First-principles data

Experimentally, BN (F-43m) has a volume of 5.91 Å³/atom (diffraction). When c-boron nitride is calculated with PBE, the volume is 5.9 Å³ per atom.

In experiments on SnAgLi2 (F-43m), the volume is 17.58 Å³/atom (diffraction). We ran PBEsol on SnAgLi₂ (#216) and found that its volume is 17.2 Å³ per atom.

Measurements on GeO2 (P42/mnm) find a volume of 9.20 Å³/atom (diffraction). When α-PbO2-type germanium dioxide is calculated with MACE-MPA-0+D3(BJ) (machine-learned potential), the volume is 9.4 Å³ per atom.

We ran revPBE on ZrHf₂N₄ (#227) and found that its volume is 13.6 Å³ per atom.